DFT results

[HSE06] Mn3WO6 (space group R-3): max. atomic moment = 4.15 μB, magnetization = 0.00 T, ferromagnetic stabilization energy relative to the lowest competing magnetic order = -21 meV per magnetic atom [experiment: Mn3WO6 (Ni3TeO6-type, R3): ordered moment = 4.2 μB (for Mn, 5 K, neutron powder diffraction)]
[r2SCAN+U] MgV4O8 (space group P-1): computed smallest direct gap = 0.94 eV
[r2SCAN] Tb2Ir2Pb (space group C2/c), (010) surface: E_surf = 1.09 J/m2
[r2SCAN] (01-11) Mo₂Ga surface (space group P-3m1, #164): N₂ adsorption energy ΔE_ads in the molecular state from r2SCAN = -0.94 eV
[r2SCAN+rVV10] (001) Ag₂ZnSnTeS₃ surface (space group Cm, #8): E_surf = 0.48 J/m2
[r2SCAN+rVV10] La5Zn2O2 (space group Ima2), (310) surface: E_surf = 1.00 J/m2
[r2SCAN] (001) AuSc₃O₆ surface (space group P-1, #2), atoms: as cut: semilocal ionization energy = 4.44 eV, depth of the conduction band minimum below the vacuum level in semilocal DFT = 2.16 eV
[r2SCAN+U] LiNi3O4 (space group C2/m): max. atomic moment = 1.66 μB, magnetization = 0.17 T, ferromagnetic stabilization energy relative to the lowest competing magnetic order = -48 meV per magnetic atom
[QSGW] CuAu-ordered Ga₂SbAs: smallest direct gap from quasiparticle self-consistent GW = 0.95 eV [experiment: GaAs0.5Sb0.5 (alloy, F-43m): band gap = 0.81 eV]
[r2SCAN, over all directions] AcH₃ (space group Fm-3m, #225): conduction-band effective mass = 0.53 m_e
[r2SCAN] Li₂GeO₃ (space group Cmc2₁, #36): hydrogenic donor ionization energy ED = 242.4 meV, effective donor Bohr radius aD = 4.8 Å, static permittivity εs in the screened Coulomb potential of a point charge = 6.4
[r2SCAN] BiGaO₄ (space group Cmmm, #65), v_Bi⁰ center: M_tot(with vacancy) − M_tot(pristine) = 5.06 μB
[r2SCAN, harmonic] antiperovskite Mg₃AsN (space group Pm-3m, #221): r2SCAN frequency of the lowest optical mode at Γ (negative values denote imaginary frequencies) = 141 1/cm, frequency of the top phonon branch at Γ at the r2SCAN level, ignoring LO-TO splitting = 560 1/cm, r2SCAN frequency of the softest cell-doubling mode (imaginary shown as negative) = -49 1/cm, max. imag. phonon freq. (r2SCAN, listed as negative, 0 if none) = -49 1/cm, maximum phonon wavenumber at the r2SCAN level = 630 1/cm
[r2SCAN+rVV10] (110) elpasolite Cs₂AgSbCl₆ surface: E_surf = 0.30 J/m2
[r2SCAN+rVV10] BaCdAs₂O₇ (space group P-1, #2): net magnetic moment μ = 0.00 μB per atom
[r2SCAN] SrNiIr (space group Imma, #74): mass per unit volume = 10.50 g cm⁻³, energy relative to competing phases = 58 meV/atom, cohesive energy = 4.71 eV/atom, total DOS at the Fermi energy = 0.57 per eV per atom
[r2SCAN] HgPb26 (space group Fm-3m), (211) surface: WF = 3.90 eV
[r2SCAN] MoBe₄Cd₃Sn₈P₁₆ (space group I-4, #82): compression modulus = 73 GPa
[r2SCAN+rVV10] BaSrYWO₆ (space group P-1, #2): enthalpy of formation = -3.16 eV/atom
[r2SCAN] PrPdSb (space group P63/mmc), (10-12) surface: E_surf = 0.90 J/m2
[r2SCAN] (110) TbTi₂Ga₄ surface (space group I4/mmm, #139): E_surf = 1.51 J/m2
[r2SCAN] LaMg2Pd (space group Cmcm): mean atomic volume = 23.7 Å^3/atom
[r2SCAN+rVV10] CaInBr3 (space group Cmcm): mean atomic volume = 31.7 Å^3/atom
[r2SCAN] Pb3(BO3)2 (space group C2/m): net magnetic moment μ = 0.00 μB per atom